Q: What does HSE give for ordered Mg0.5Zn0.5O (Pmn2_1, No. 31) (-0.8% uniaxial deformation along [001])?
A: The calculated band-gap energy is 3.4 eV.
In the lab, Mg0.5Zn0.5O (alloy) shows a band gap of 4.5 eV (film).

Q: What does WC give for ScInGa2O6 (R3) (+1.5% biaxial strain in the (0001) plane)?
A: The calculated band-gap energy is 2.5 eV.

Q: What does HSE03 give for Sb2RuFeO6 (C2/m, No. 12) (at 20 GPa)?
A: The calculated band-gap energy is 0.0 eV.

Task: estimate the HSE03 result for GaAlAs2 (P-4m2) (on the lattice of GaAlP2).
Answer: calculated band-gap energy 1.7 eV

Q: What does GGA-PBE give for LiTaO3 (R-3c, No. 167)?
A: The calculated band-gap energy is 3.4 eV.
When LiTaO3 (R3c) is measured, the band gap is 4.7 eV.

Task: estimate the PBE0@PBE result for ordered Ge0.25Si0.75O2 (P312, No. 149) (P312 ordering, 50% unlike pairs).
Answer: calculated band-gap energy 7.3 eV

Task: estimate the HSE result for SnGeBi2Sb2Te8 (P2, No. 3) (remark: doubtful: the step to a band edge, which was taken from another method's bands, may not hold here).
Answer: calculated band-gap energy 0.3 eV

Task: estimate the HSE06@PBE result for GeSiO4 (Imm2).
Answer: calculated band-gap energy 6.1 eV

Q: What does GW (G0W0 from PBEsol) give for Ge2Si (Imm2, No. 44) (at 8 GPa)?
A: The calculated band-gap energy is 0.8 eV.

Q: What does HSE give for ε-FeSi (P2_13, No. 198) (at 4 GPa) (remark: doubtful: the step to a band edge, which was taken from another method's bands, may not hold here)?
A: The calculated band-gap energy is 1.4 eV.
As measured, FeSi (B20 cubic chiral, P213) at ambient pressure has a band gap of 0.06 eV (single crystal, electrical resistivity).

Q: What does GGA-PBEsol give for AlB5N4As2 (Cm, No. 8) (same cell size and shape as AlB5N4P2)?
A: The calculated band-gap energy is 0.0 eV.

Task: estimate the GGA-PBE result for InSb (-1% uniaxial deformation along [001]).
Answer: calculated band-gap energy 0.0 eV
Measurements on unstrained InSb (zincblende, F-43m) find a band gap of 0.17 eV (300 K).

Q: What does RPBE give for In3Sb2As (P3m1, No. 156) (shear strain of +1.5% between the [0001] and [11-20] directions)?
A: The calculated band-gap energy is 0.0 eV.

Task: estimate the r²SCAN result for Cd2PdIn (F-43m, No. 216) (same cell size and shape as Mg2PdIn).
Answer: calculated band-gap energy 0.0 eV

Q: What does HSE06@PBE give for YAlO3 (R-3c, No. 167) ((0001)-plane biaxial strain: +0.75%)?
A: The calculated band-gap energy is 7.0 eV.

Task: estimate the revTPSS result for AlSi2TaO8 (I-4m2, No. 119) (same cell size and shape as ScSi2TaO8).
Answer: calculated band-gap energy 3.6 eV